Compound & Symmetry & System & Theory & Remark & Atomic volume [Å^3/atom] & experimental value \\
\hline
AlB2-type YB$_{2}$ & P6/mmm, #191 & -1.5% (10$\bar{1}$0) biaxial strain & PET-MAD-S 1.6 (machine-learned potential) & - & 11.9 & unstrained YB2 (P6/mmm): volume 11.98 Å³/atom (diffraction) \\
zinc-blende Si$_{0.5}$Ge$_{0.5}$ & - & - & Tersoff (force field) & - & 21.3 & - \\
hexagonal ReB$_{2}$ & P6$_{3}$/mmc, #194 & P = 12 GPa & PBE & - & 8.9 & ReB2 (P63/mmc) at ambient pressure: volume 9.08 Å³/atom (diffraction) \\
face-centered cubic Al & - & - & AM05 & - & 16.1 & volume 16.60 Å³/atom (diffraction) \\
ordered Zr$_{0.75}$Ti$_{0.25}$C & Pm$\bar{3}$m, #221 & - & PET-OMAD-S (machine-learned potential) & - & 12.1 & - \\
zinc-blende ZnS & F-43m & at 5 GPa & Stillinger-Weber (force field) & - & 18.9 & ZnS (F-43m) at ambient pressure: volume 20.51 Å³/atom (diffraction) \\
PtCu & P$\bar{6}$m2, #187 & - & PET-MAD-S 1.6 (machine-learned potential) & - & 13.7 & - \\
ordered InSb$_{0.5}$As$_{0.5}$ & P$\bar{4}$m2, #115 & - & PBEsol & - & 31.4 & - \\
Ti$_{3}$RuOs$_{2}$ & P$\bar{3}$m1, #164 & - & LDA & - & 14.0 & - \\
AgAl & P$\bar{3}$m1, #164 & - & PBEsol & - & 16.3 & AgAl (R-3m): volume 17.18 Å³/atom (diffraction) \\
zinc-blende AlAs & F$\bar{4}$3m, #216 & -2.25% (001) biaxial strain & GFN1-xTB (tight binding) & - & 21.3 & unstrained AlAs (F-43m): volume 22.67 Å³/atom (diffraction) \\
TiAl & P2/m, #10 & - & LDA & - & 15.3 & - \\
Ta$_{3}$Ru$_{2}$Ga & P4/mmm, #123 & - & PBEsol & - & 15.9 & - \\
NaCl-type BaSe & - & - & PBEsol & - & 35.3 & volume 35.94 Å³/atom (diffraction) \\
cubic SrF$_{2}$ & - & - & PBEsol & - & 15.9 & volume 16.26 Å³/atom (diffraction) \\
cubic BN & - & -1% (111) biaxial strain & LDA & - & 5.6 & unstrained BN (F-43m): volume 5.91 Å³/atom (diffraction) \\
rock-salt NaCl & Fm$\bar{3}$m, #225 & uniaxial strain ε = -1.6% along [110] & PBE+D3(BJ) & - & 21.9 & unstrained NaCl (Fm-3m): volume 21.99 Å³/atom (293 K, diffraction) \\
zinc-blende GaP & - & -0.75% (001) biaxial strain & PET-OMAD-S (machine-learned potential) & - & 19.9 & unstrained GaP (F-43m): volume 20.24 Å³/atom (diffraction) \\
B2 ZrRu & Pm-3m & - & LDA & - & 16.4 & volume 17.16 Å³/atom (diffraction) \\
HfV$_{2}$NbN$_{4}$ & P$\bar{6}$m2, #187 & - & PET-OMAD-S (machine-learned potential) & - & 9.6 & - \\
Ta$_{3}$Ru$_{2}$W & P4/mmm, #123 & - & MACE-MPA-0 (machine-learned potential) & - & 16.4 & - \\
cubic CsCdCl$_{3}$ & - & - & PET-OMat-S (machine-learned potential) & - & 30.3 & volume 28.12 Å³/atom (diffraction) \\
NiAs-type PtSn & P63/mmc & - & LDA & - & 19.8 & volume 19.91 Å³/atom (diffraction) \\
AlB$_{2}$N$_{2}$P & I$\bar{4}$m2, #119 & +2.4% (001) biaxial strain & PBEsol & - & 9.6 & - \\
Cs$_{2}$SnBr$_{4}$Cl$_{2}$ & I4/mmm, #139 & - & optB88-vdW & - & 34.3 & - \\
ordered Cd$_{0.25}$Zn$_{0.75}$O & Cm, #8 & - & LDA & - & 12.2 & - \\
CdZnSe2 & P-4m2 & - & LDA & - & 24.2 & - \\
CaCN2 & R-3m & +4.5% uniaxial strain along [0001] & PBEsol & - & 14.4 & unstrained CaCN2 (R-3m): volume 14.54 Å³/atom (diffraction) \\
NaLaO$_{2}$ & R$\bar{3}$m, #166 & - & PET-OMAD-S (machine-learned potential) & - & 15.3 & - \\
Ag$_{2}$H & P$\bar{3}$m1, #164 & - & r²SCAN & - & 12.6 & - \\
Na & C2/m, #12 & - & EAM (force field) & doubtful: it relaxed to a cell whose proportions differ from the given one's by over 8% & 41.2 & Na (Im-3m): volume 37.71 Å³/atom (5 K, diffraction) \\
NaTaAs$_{2}$ & R$\bar{3}$m, #166 & - & PBEsol & doubtful: it relaxed to a cell whose proportions differ from the given one's by over 8% & 20.3 & - \\